First-principles data

| Compound | Symmetry | System | experiment | Functional | Remark | Result |
|---|---|---|---|---|---|---|
| hexagonal IrSb | P6_3mc | - | - | DFT (r2SCAN) | - | mean density of states in a window of roughly ±0.2 eV centred on EF 0.436 states/eV per atom; Fermi velocity averaged over the Fermi surface 7.505 10⁵ m/s; E − E(P63/mmc) 429.2 meV atom⁻¹ |
| orthorhombic AgCuAl3 | Imm2 | - | - | DFT (r2SCAN) | - | mean density of states in a window of roughly ±0.2 eV centred on EF 0.328 states/eV per atom |
| α-NbO2 | I4_1/a | (001) biaxial strain, ε = -1% | - | DFT (r2SCAN) | - | E(ε) − E(0) 2.640 meV atom⁻¹; average in-plane stress (tensile positive) -3.608 GPa |
| CoPt3 | I4/mmm | - | CoPt3 (Pm-3m): ordered moment 1.64 μB (for Co, polarized neutron diffraction) | PBEsol+SOC | - | mean density of states in a window of roughly ±0.2 eV centred on EF 1.229 states/eV per atom; largest local magnetic moment (spin contribution) 1.855 μ_B; maximum absolute m_orb over all atomic sites 0.047 μ_B |
| tetragonal Cs2CuH4 | I4/mmm | - | - | DFT (r2SCAN) | doubtful: it includes the strain energy of another functional's geometry | heat of formation -0.07 eV/atom |
| orthorhombic ordered GeSe0.25Te0.75 | Pmc2_1 | (001) biaxial strain, ε = -1.5% | - | r2SCAN+rVV10 | - | mean atomic volume 25.5 Å3/atom |
| Sb2O3 | Pccn | -2.25% uniaxial strain along [001] | - | DFT (PBEsol) | - | E(ε) − E(0) 2.545 meV atom⁻¹; stress along the uniaxial loading direction (positive for tension) -2.083 GPa |
| rhombohedral RbBrF2 | R-3m | in the CsBrF2 lattice | - | DFT (r2SCAN) | - | elastic stiffness coefficient c33 10.64 GPa; elastic stiffness coefficient c44 0.56 GPa; Poisson's ratio (Hill) 0.350 |